First-principles data

Calculations on Rb2SnI6 (Fm-3m) (compare: elements) with RPBE yield a volume in RPBE of 53.50 Å³ per atom and a formation energy in RPBE of -0.868 eV per atom. As measured, it has a volume of 43.36 Å³/atom (diffraction).
Calculations on B2O3 (Fdd2, No. 43) (compare: structure) with RPBE yield a volume in RPBE of 14.31 Å³ per atom and a formation energy in RPBE of -2.267 eV per atom. Experiment gives B2O3 (P3121) a volume of 9.05 Å³/atom (diffraction). Experiment gives B2O3 (phase not stated) a formation enthalpy of -1273 kJ/mol (298 K).
Calculations on MgTa2O6 (magnesium tantalum oxide) (P42/mnm, No. 136) (compare: structure) with RPBE yield a volume in RPBE of 11.98 Å³ per atom and a formation energy in RPBE of -2.697 eV per atom. Measurements on MgTa2O6 (P42/mnm) find a volume of 11.38 Å³/atom (diffraction).
With RPBE, we obtain for CeMgF6 (Fm-3m) (compare: mixture) a volume in RPBE of 19.09 Å³ per atom and a formation energy in RPBE of -3.584 eV per atom.